Calculated properties

According to HSE06 hybrid DFT, monoclinic ClNaO2 (C2/c) has a computed energy gap of 4.29 eV. According to DFT (PBEsol), tetragonal CuPd2Sc3 (P4/mmm) has an E_f of -0.68 eV per atom. At the HSE06 hybrid DFT level, orthorhombic As2BeSr2 (Cmc21) shows a V/N of 26.6 Å³ per atom. At the MS-B86bl level, tetragonal CaGa4 (I4/mmm) shows a N(E) within ~0.2 eV of EF of 0.211 states/eV per atom. According to r2SCAN meta-GGA, hexagonal Ag3Ti (P63/mmc) (-1% isotropic strain within the (0001) plane) (remark: doubtful) has an energy relative to the unstrained structure of 2.487 meV/atom and an average in-plane normal stress (+ tensile, − compressive) of -2.297 GPa. At the HISS level, orthorhombic Cd4STe3 (Pmn21) shows a computed energy gap of 1.99 eV. According to HISS, trigonal Hf2SSe5Ti (P3m1) has a computed energy gap of 0.92 eV. According to DFT (PBEsol), Ba2HoSbO6 (Fm-3m) (-3% biaxial strain in the (001) plane) (remark: not the ground state) has a density of 7.711 g/cm^3, a ⟨dNN⟩ of 2.166 Å, a minimum first-shell coordination distance d_min of O of 1.944 Å, a maximum distance from O to its first-shell neighbors of 2.245 Å and an ε⊥ (normal to the (001) plane) of 1.786 %. At the DFT (PBEsol) level, inverse spinel magnesium orthostannate (Imma) shows a min. optical phonon freq. at Γ (imag. as negative) of 116.3 cm-1, a lattice thermal conductivity (κxx + κyy + κzz)/3 at 300 K of 22.12 W/mK and a mean phonon thermal conductivity κph at 300 K, excluding phonon-isotope scattering of 22.96 W/mK. At the DFT-LDA level, monoclinic calcium disulfide (C2/c) shows a min. optical phonon freq. at Γ (imag. as negative) of 103.2 cm-1. According to vdW-DF3-opt2, CsKH2S2 (Pm) (-1% biaxial strain in the (100) plane) has a computed energy gap of 2.83 eV. According to r2SCAN meta-GGA, cubic Fe3Ge (Fm-3m) (+1.2% uniaxial strain parallel to [111]) has a magnetic moment of 1.80 Bohr magnetons per atom. In the lab, unstrained Fe3Ge (Fm-3m) shows a saturation moment per atom of 1.323 μB (saturation magnetisation). At the MACE-MPA-0 (machine-learned potential) level, Ta2Cu3IrAl2 (P4mm) shows an E_f of -0.28 eV per atom. According to DFT (PBEsol), rhombohedral LiRbSbTl (R3m) has an elastic Debye temperature θD of 139.5 K. According to DFT (PBEsol), PbCu2O2 (I41/amd) (remark: doubtful) has a mh* (harmonic average over directions) of 0.931 m_0. According to r2SCAN meta-GGA, rhombohedral CsF6Fe (R-3m) (lattice fixed to that of FrFeF6) has a largest local spin magnetic moment μ_spin of 2.414 Bohr magnetons. According to DFT (PBEsol), triclinic AsCdGe2MgP3 (P1) has a min. optical phonon freq. at Γ (imag. as negative) of 65.55 cm-1. At the r2SCAN meta-GGA level, orthorhombic Bi6Ca4O13 (Amm2) (under an applied pressure of 5 GPa) (remark: without LO-TO splitting) shows a highest phonon wavenumber at q = 0 (without LO–TO splitting) of 693 cm-1. According to PET-OMat-S (machine-learned potential), hexagonal GeMoSi (P-62m) (remark: doubtful: the cell is unstable against strain in DFT) has an elastic stiffness constant C11 of 200.5 GPa, an elastic stiffness constant C12 of 187.2 GPa, an elastic stiffness constant C13 of 90.96 GPa, an elastic stiffness constant C33 of 220.0 GPa and an elastic stiffness constant C44 of -144.0 GPa. According to r2SCAN meta-GGA, cubic CuHfRh2 (Fm-3m) has a N(E) within ~0.2 eV of EF of 0.771 states/eV per atom, an average electron speed at the Fermi level of 3.241 10⁵ m/s, an orientationally averaged unscreened plasma frequency of 4.574 eV and a direction-averaged resistivity scaling figure of merit (ρ0λ) of 10.49 10⁻¹⁶ Ω m². At the SevenNet-0+D3(BJ) (machine-learned potential) level, trigonal K2Mg2O7Si2 (P-31m) (under an applied pressure of 4.5 GPa) shows a V/N of 10.9 Å³ per atom. At the LAK level, orthorhombic C2SiV (Pmn21) (lattice fixed to that of WSiC2) shows a N(E) within ~0.2 eV of EF of 0.395 states/eV per atom, a spin polarization near the Fermi level of 92.53 % and a largest local spin magnetic moment μ_spin of 1.010 Bohr magnetons. At the DFT (PBEsol) level, cubic scandium bromide (Pm-3m) shows a static dielectric constant of 32.8. According to DFT (PBEsol), rhombohedral Cl6In2RbY (R3) has a V/N of 33.5 Å³ per atom. According to r2SCAN meta-GGA, orthorhombic C2NNbW2 (Amm2) (remark: doubtful) has a dimensionless electron–phonon coupling λel-ph of 0.109 and an electron mean free path at 300 K of 25.17 nm. According to DFT (PBEsol), orthorhombic IrO4Pd (Cmmm) (+1.5% isotropic strain within the (001) plane) has a N(E) within ~0.2 eV of EF of 0.700 states/eV per atom, a spin polarization near the Fermi level of 6.05 % and a largest local spin magnetic moment μ_spin of 0.233 Bohr magnetons. At the rev-vdW-DF2 level, orthorhombic BiHgRb2 (Cmcm) (remark: doubtful: it includes the strain energy of another functional's geometry) shows an E_f of -0.29 eV per atom. According to r²SCAN+D3(BJ)+SOC, orthorhombic PdSn4 (Ccce) has an E_f of -0.17 eV per atom. In experiments on PdSn4 (Ccce), the formation enthalpy is -135 kJ/mol. At the DFT (PBEsol) level, SrPb5S6 (C2/m) shows an E_f of -0.84 eV per atom. According to r²SCAN-L, half-Heusler MgPtSb (F-43m) (-1% isotropic strain within the (110) plane) has a N(E) within ~0.2 eV of EF of 0.413 states/eV per atom, an average electron speed at the Fermi level of 7.893 10⁵ m/s, an energy relative to the unstrained structure of 2.027 meV/atom and an average in-plane normal stress (+ tensile, − compressive) of -1.539 GPa. At the DFT (PBEsol) level, trigonal CsLiP2Zn2 (P-3m1) (remark: doubtful) shows a static dielectric constant of 18.1. At the HSE06+D3(BJ) level, rhombohedral S3Se3Sn2V (R3) (+2.4% isotropic strain within the (0001) plane) shows a V/N of 22.2 Å³ per atom.